Calculated properties

When WRe2S5Te (space group No. 8) is calculated with HSE06+D3(BJ), the formation energy is -0.5 eV/atom.

We ran PET-OMat-S (machine-learned potential) on Ti6Mo2Cu3Ni (space group No. 107) and found that its formation energy is -0.2 eV/atom.

We ran r2SCAN+rVV10 on TiOsIrIn (space group No. 216) and found that its formation energy is -0.5 eV/atom.

We ran PBEsol on chalcopyrite BeSiN2 (space group I-42d) and found that its formation energy is -1.4 eV/atom.

When Na2SiN2 (space group No. 12) is calculated with PET-OMat-S (machine-learned potential), the formation energy is -0.2 eV/atom.

We ran HSE06 on Nb3ZnPt4 (space group No. 139) and found that its formation energy is -0.6 eV/atom.

When NbPt2 (space group I4/mmm) is calculated with r²SCAN, the formation energy is -0.7 eV/atom.

We ran PBEsol on AgMnAlTe3 (space group No. 1) and found that its formation energy is -0.2 eV/atom.

When Al2GaSb3 (space group R3) is calculated with PET-OMAD-S (machine-learned potential), the formation energy is -0.1 eV/atom.

When TiAuAl (space group No. 216) is calculated with PBEsol, the formation energy is -0.5 eV/atom.

When LiAl2TaO6 (space group No. 58) is calculated with vdW-DF (remark: doubtful: it includes the strain energy of another functional's geometry), the formation energy is -2.9 eV/atom.

We ran PBEsol+D3(BJ) on příbramite (copper antimony diselenide) (space group No. 62) (remark: doubtful: it includes the strain energy of another functional's geometry) and found that its formation energy is -0.1 eV/atom. In experiments on CuSbSe2 (Pnma), the formation enthalpy is -98.4 kJ/mol (at 298 K, by electromotive force measurements).

We ran r2SCAN+D3(BJ) on Zr5VAu2 (space group No. 115) (remark: not the ground state) and found that its formation energy is -0.3 eV/atom.

We ran r²SCAN on NaAuF6 (space group No. 148) and found that its formation energy is -1.6 eV/atom.

We ran r²SCAN on Hf2MnPd (space group Fm-3m) and found that its formation energy is -0.3 eV/atom.

We ran MACE-MPA-0 (machine-learned potential) on Co2Sn2Si (space group No. 164) and found that its formation energy is -0.1 eV/atom.